Crystal & Symmetry & Theory & Result & measured \\
\hline
AlInNi₂Co₂Mn₂ & P4̄m2, no. 115 & DFT (r2SCAN) & bulk modulus 161 GPa & - \\
NbSc₂LiN₄ & Fmm2, no. 42 & DFT (r2SCAN) & formation energy -1.66 eV per atom & - \\
GaAu₆Cu₅ & Immm, no. 71 & DFT (r2SCAN) & permittivity at 633 nm (ε1) -12; permittivity at 633 nm (ε2) 5.3 & - \\
Zr₈C₃Sb₂N₃ & P3̄m1, no. 164 & DFT (r2SCAN) & states at the Fermi level per eV per atom of its element (Zr 4d) 0.54; states at the Fermi level per eV per atom of its element (C 2p) 0.093; states at the Fermi level per eV per atom of its element (Sb 5s) 0.031; states at the Fermi level per eV per atom of its element (Sb 5p) 0.65; states at the Fermi level per eV per atom of its element (N 2p) 0.10 & - \\
Ti3O & Cmmm & DFT (r2SCAN) & volume 13.3 Å³ per atom & Ti3O (P-31c): volume 13.72 Å³/atom (diffraction) \\
C₆H₁₆Cl₂N₄O₁₀ & P2₁/c, no. 14 & r2SCAN+rVV10 shifted to the HSE06 gap & onset of direct absorption at 1 per μm 5.88 eV; calculated onset above band gap 0.54 eV; onset of direct absorption at 10 per μm 6.13 eV; direct absorption at 589 nm 0.00 per μm; efficiency of an ideal solar cell 0.5 μm thick by direct absorption 0.0 % & - \\
HfZrIr & Pnma & DFT (r2SCAN) & mean Bader charge (Hf) 1.46 e; mean Bader charge (Zr) 1.49 e; mean Bader charge (Ir) -2.96 e & - \\
AgN₂O₆ & C2/c, no. 15 & r2SCAN+rVV10 & largest spin moment within a sphere 0.35 μB & - \\
Bi₃Pd₃La & P6₃/m, no. 176 & r2SCAN+rVV10 & resistivity times mean free path along worst axis 29.0 ×10⁻¹⁶ Ω m² & - \\
FeK₂IO₆ & Fm3̄m, no. 225 & DFT (r2SCAN) & sizes of spin moments (with spin-orbit coupling, Fe) 3.86 μB & - \\
NiCa₂N₂ & I4/mmm, no. 139 & r2SCAN shifted to the HSE06 gap & calculated onset above band gap 0.57 eV; onset of direct absorption at 10 per μm 3.22 eV; direct absorption at 589 nm 0.00 per μm; efficiency of an ideal solar cell 0.5 μm thick by direct absorption 5.4 % & - \\
AuYSrTe₃ & Pnma, no. 62 & r2SCAN+rVV10 shifted to the HSE06 gap & calculated onset above band gap 0.13 eV; onset of direct absorption at 10 per μm 2.44 eV; direct absorption at 589 nm 5.2 per μm; efficiency of an ideal solar cell 0.5 μm thick by direct absorption 26.2 % & - \\